Task: estimate the hybrid DFT (HSE06) result for LaCoSi2 (Cmcm).
Answer: net magnetization 0.2 μB per atom

Task: estimate the HSEsol result for Au1 Ce2 Si2 Zn1 (P-6m2).
Answer: net magnetization 0.5 μB per atom

Task: estimate the SOGGA result for Mg5 Sn2 Ti1 (C222) (with the lattice vectors of Mg$_{5}$TiAl$_{2}$).
Answer: net magnetization 0.1 μB per atom

Q: What does DFT (PBEsol) give for beta-ErH2 ((110) in-plane biaxial strain of +1%)?
A: The net magnetization is 0.8 μB per atom.

Q: What does PBEsol+SOC give for Cu1 Ni7 (Fm-3m)?
A: The net magnetization is 0.5 μB per atom.

Task: estimate the r²SCAN+D3(BJ) result for F6 Na1 Rh1 (R-3).
Answer: net magnetization 0.2 μB per atom

Task: estimate the hybrid DFT (HSE06) result for Cs1 F6 Fe1 (R-3m).
Answer: net magnetization 0.4 μB per atom

Task: estimate the DFT-LDA result for Cu1 Fe1 Sb1 (P4/nmm).
Answer: net magnetization 0.7 μB per atom
As measured, it has a saturation moment per atom of 0.5667 μB (polycrystal, 2 K, SQUID magnetometry).

Task: estimate the DFT-LDA result for MnFe2Si (Fm-3m) (+1.6% biaxial strain in the (110) plane).
Answer: net magnetization 0.8 μB per atom
When unstrained MnFe2Si (L2_1, Fm-3m) is measured, the saturation moment per atom is 0.6 μB (5 K, bulk, prepared at 900 C).

Task: estimate the DFT (r2SCAN) result for cubic Ni$_{4}$N (+2.4% (001) biaxial strain, out-of-plane dimension fixed) (remark: doubtful: the cells may be in different spin or electronic states, so their differences needn't come from the stated change).
Answer: net magnetization 0.4 μB per atom

Q: What does HSEsol give for Mg2Mn2S3Te (Pm)?
A: The net magnetization is 0.0 μB per atom.

Q: What does TASK give for Cu1 F4 Sr1 (I4/mcm)?
A: The net magnetization is 0.2 μB per atom.

Q: What does DFT (r2SCAN) give for In1 Mn1 (Pm-3m) (remark: not the ground state)?
A: The net magnetization is 0.0 μB per atom.

Task: estimate the GAM result for MnVCo6In4 (C2/m) (remark: doubtful).
Answer: net magnetization 0.7 μB per atom

Task: estimate the PBEsol+U result for Ag1 Cu1 F6 (R-3) (biaxially strained by -1.2% in the (11-20) plane) (remark: doubtful: a missing or small moment may come from starting with too little spin, or none).
Answer: net magnetization 0.0 μB per atom

Q: What does rev-vdW-DF2 give for Fe1 Ir2 Ta1 (I-4m2) (remark: not the ground state)?
A: The net magnetization is 0.2 μB per atom.

Task: estimate the optB88-vdW result for Cr1 O4 W1 (Immm).
Answer: net magnetization 0.0 μB per atom

Q: What does HISS give for CaMn2P2 (P-3m1) (-1.5% uniaxial strain along [0001])?
A: The net magnetization is 2.0 μB per atom.

Task: estimate the SCAN+rVV10 result for Au3 Co1 (P4/mmm) (remark: not the ground state).
Answer: net magnetization 0.5 μB per atom

Task: estimate the DFT (r2SCAN) result for CrAg3Se4 (P-43m).
Answer: net magnetization 0.1 μB per atom

Q: What does BLYP give for F6 Li1 Ru1 (P312) (biaxially strained by +1% in the (11-20) plane)?
A: The net magnetization is 0.4 μB per atom.

Task: estimate the r²SCAN+rVV10 result for Ni2 Pt7 (P-31m).
Answer: net magnetization 0.4 μB per atom

Q: What does r²SCAN+rVV10 give for ZnRhF6 (R-3) (+1.6% biaxial strain in the (0001) plane)?
A: The net magnetization is 0.1 μB per atom.

Q: What does HSE12s give for Ca3 Fe2 O9 Pb1 (P-3m1) (remark: doubtful: it relaxed to a cell whose proportions differ from the given one's by over 8%)?
A: The net magnetization is 0.5 μB per atom.